Computed values

* ZrSnS2Se2, atomically thin sheet: DFT-PBE work function φ 5.99 eV
* Ni2AgCu3 [Pm], +1.2% biaxial strain in the (001) plane: DFT-PBEsol lattice parameter along the a axis 4.468 Å, unit-cell parameter b 2.623 Å, c-axis length 6.212 Å, density 9.488 g/cm3, average distance from each atom to its closest neighbor 2.495 Å, distance from copper to the closest atom in its first coordination shell 2.459 Å
* Mg8S5Se3 [P3m1]: vdW-DF-cx computed E_g 2.85 eV
* La3Ga5VO14 [P321]: PBE+U ΔH_f -2.87 eV atom⁻¹
* TiO2-II [Pbcn], +1% uniaxial strain along [001], other dimensions held: vdW-DF-C09 lowest optical phonon frequency at Γ (imaginary shown as negative) 148.0 1/cm
* Ti4N4SO [Cm], shear strain of +1.5% between the [100] and [010] directions: optB88-vdW computed min. direct gap 1.922 eV
* Sr2MnO3Cl [P4/nmm], ferromagnetic order: rSCAN average DOS within approximately ±0.4 eV of the Fermi level 0.139 states/eV per atom, spin polarization near the Fermi level 100 %, largest single-site spin moment (m_max) 3.631 μ_B
* Li2ZnOSe [P4/mmm], +2.4% uniaxial strain along [100]: PBE+U energy difference ΔE with respect to the unstrained lattice 2.204 meV atom⁻¹, longitudinal stress in uniaxial tension (+) or compression (−) 2.228 GPa
* BaSrZr2O6 [P4/mmm]: PET-OMAD-S (machine-learned potential) compression modulus 155 GPa
* SnGeSi2O8 [P1], biaxially strained by +3% in the (001) plane: DFT-r2SCAN energy difference ΔE with respect to the unstrained lattice 7.983 meV atom⁻¹, mean in-plane normal stress in the tension-positive convention 3.002 GPa
* hexagonal close-packed Rh: WC computed E_g 0.00 eV [experiment: Rh (Fm-3m): band gap 0 eV (a metal, no gap)]
* Ni2AgSn [Fm-3m]: DFT-PBEsol volume 14.1 Å^3/atom